DFT results

Crystal; Symmetry; Method; Remark; Result; measured
monoclinic MgPdO2(OH)2; Pm; HSE06+D3; -; "calculated lowest direct bandgap 3.27 eV; calculated density 5.05 g/cc; energy above the lowest-energy combination of other phases 28 meV per atom"; -
Ti2CS MAX phase; -; DFT-PBE; -; volume 12.5 Å³ per atom; volume 12.49 Å³/atom (diffraction)
LaYI3; C2/m; r2SCAN+rVV10; -; magnetic moment 0.00 μB per atom; -
K3NaFeCl6; P21/m; r2SCAN+U+rVV10; the magnetic order is undecided; magnetic moment 0.36 μB per atom; -